Computed values

Formula & Space group & Theory & Remark & Formation enthalpy [eV/atom] & observed \\
\hline
B19 VPt & Pmma & DFT (PBEsol) & - & -0.58 & - \\
rhombohedral CaBi₂HfO₆ & R3 & r2SCAN+rVV10 & - & -2.47 & - \\
orthorhombic Sr₂AuNi₂ & Immm & AM05 & - & -0.18 & - \\
orthorhombic Ta₂AlW₆Ti₃ & Imm2 & hybrid DFT (HSE06) & - & -0.02 & - \\
hexagonal Ti₂Hf₃CN₄ & P6̄m2 & rev-vdW-DF2 & - & -1.30 & - \\
rhombohedral GaAl₄As₃Bi₂ & R3m & DFT (PBEsol) & - & -0.15 & - \\
Rb2ZnH4 & I4/mmm & DFT (PBEsol) & - & -0.14 & - \\
trigonal IrAl & P3m1 & hybrid DFT (HSE06) & doubtful: it includes the strain energy of another functional's geometry & -0.50 & IrAl (Pm-3m): formation enthalpy = -185 kJ/mol (give or take 0.018, by direct synthesis calorimetry) \\
Sc3ZrO & Pm-3m & rSCAN & - & -1.20 & - \\
tetragonal Pt₃Al & I4/mcm & DFT (r2SCAN) & - & -0.73 & Pt3Al (P4/mbm): formation enthalpy = -280 kJ/mol (quoted from the de Boer 1988 and Pretorius 1991 compilations) \\
cubic CaAgAl₄ & F4̄3m & hybrid DFT (HSE06) & doubtful: it includes the strain energy of another functional's geometry & -0.03 & - \\
InGa5P5Sb & P3m1 & DFT (PBEsol) & - & -0.26 & - \\
orthorhombic TiMo₂Al₉ & Fmmm & DFT (PBEsol) & - & -0.34 & - \\
orthorhombic SrS₂ & Immm & DFT (r2SCAN) & - & -1.58 & - \\
trigonal ordered PbHgSe₁.₅Te₀.₅ & P3m1 & DFT-LDA & - & -0.18 & - \\
MgHg3Zn2S2Se4 & P1 & PET-OMat-S+D3(BJ) (machine-learned potential) & - & -0.53 & - \\